Sc₃GaN (space group Pm3̄m) / DFT (PBEsol) / V/N 16.3 Å^3/atom
tetrafluoroethene (C₂F₄) (space group P2₁/c) / r2SCAN+D3(BJ) (remark: doubtful: two programs disagree under rVV10) / V/N 12.2 Å^3/atom
Ag2B (space group Fm-3m) / PET-OMAD-S (machine-learned potential) / V/N 14.1 Å^3/atom
Ta5Cr (space group C2/m), +2% uniaxial strain along [001] / DFT (PBEsol) / V/N 16.7 Å^3/atom
MgNbNi₂ (space group P4/mmm) / DFT (LDA) / V/N 13.2 Å^3/atom
ScTiCu4Al2 (space group P4/mmm) / DFT (PBEsol) / V/N 13.8 Å^3/atom
InGaP2 (space group Cmmm), at 6 GPa / GFN1-xTB (tight binding) / V/N 23.6 Å^3/atom
LaIrSn₃ (space group I4mm) / vdW-DF-cx / V/N 25.2 Å^3/atom
Zr₆Ti₄AgAu (space group I4/mmm) / hybrid DFT (HSE06) / V/N 20.2 Å^3/atom
LiCd₂GaO₄ (space group I4̄2m) / MACE-MPA-0 (machine-learned potential) / V/N 14.1 Å^3/atom
NbSn₂PtSe₈ (space group P2/m) / r2SCAN+D3(BJ) / V/N 24.7 Å^3/atom
zinc-blende aluminium phosphide (space group F4̄3m) / GFN1-xTB (tight binding) / V/N 21.5 Å^3/atom
t-hafnium dioxide / DFT (LDA) / V/N 10.5 Å^3/atom; vs expt.: HfO2 (P21/c): volume = 11.53 Å³/atom (diffraction)
LiSr₂AgP₂ (space group P6̄m2) / r2SCAN+D4 / V/N 22.6 Å^3/atom
CdHgS₂ (space group R3m) / DFT (PBEsol) / V/N 25.0 Å^3/atom
TaV₃CN (space group Imm2) / r2SCAN+SOC / V/N 11.8 Å^3/atom
Zr₃IrAu₂Zn₃ (space group P6̄2m) / BEEF-vdW / V/N 18.1 Å^3/atom
HfTiAu₂ (space group P4mm) / DFT (LDA) / V/N 17.2 Å^3/atom
SrMg2As2 (space group C2/m) / PET-OMAD-S (machine-learned potential) / V/N 24.5 Å^3/atom
In₅N₄As (space group Imm2) / DFT (PBEsol) / V/N 17.4 Å^3/atom
TaW₂Nb (space group Pm) / hybrid DFT (HSE06) / V/N 16.7 Å^3/atom
carbon dioxide (CO₂) (space group C2/c) / rVV10 / V/N 15.2 Å^3/atom; vs expt.: CO2 (Pa-3): volume = 14.82 Å³/atom (150 K, diffraction)
Cu₃AsTe₄ (space group P4̄3m), at 0.5 GPa / PBEsol+D3(BJ) / V/N 25.0 Å^3/atom
ZrAgAl (space group P6̄m2) / BLYP / V/N 19.8 Å^3/atom
Ge₂SSe₃ (space group P3̄m1) / rVV10 / V/N 22.9 Å^3/atom
GeTi₂SiSb₂ (space group P4̄m2) / hybrid DFT (HSE06) / V/N 18.1 Å^3/atom
In₅P₂Bi₃ (space group I4̄m2) / r2SCAN+D3(BJ)-ATM / V/N 32.5 Å^3/atom
W₂Cu (space group P3̄m1) / hybrid DFT (HSE06) / V/N 14.7 Å^3/atom
SrPdCd (space group P-6m2) / DFT (PBEsol) / V/N 25.5 Å^3/atom
Zn₆HgS₆Se (space group R3m) / DFT (PBEsol) / V/N 20.4 Å^3/atom
Mg₂LaZn₂ (space group I4/mmm) / vdW-DF2 / V/N 23.8 Å^3/atom
Ta₂Se₃ (space group P2₁/m), -3% biaxial strain in the (010) plane / r2SCAN+SOC / V/N 19.6 Å^3/atom